Within DFT (PBEsol), a two-dimensional structure of HfMoS4 (biaxial strain ε∥ = +0.75%) is found to have an avg. NN distance rNN of 2.441 Å, an out-of-plane distance between the outermost atoms of 3.145 Å, a smallest first-neighbour distance of sulfur of 2.415 Å and a longest S bond length in the first coordination shell of 2.575 Å. Within MACE-MPA-0 (machine-learned potential), PZO (PbZrO3) (space group I4/m) is found to have a volume of 18.2 Å³/atom. Experimentally, PbZrO3 (Pbam) has a volume of 14.25 Å³/atom (300 K, diffraction). Within PBEsol0, hexagonal-diamond germanium (space group P63/mmc) (P = 1.5 GPa) is found to have a calculated band gap Eg of 1.01 eV. Within SevenNet-l3i5 (machine-learned potential), AuSn8Sb (space group C222) ((010) plane strained biaxially by +1.5%) is found to have a volume of 28.3 Å³/atom.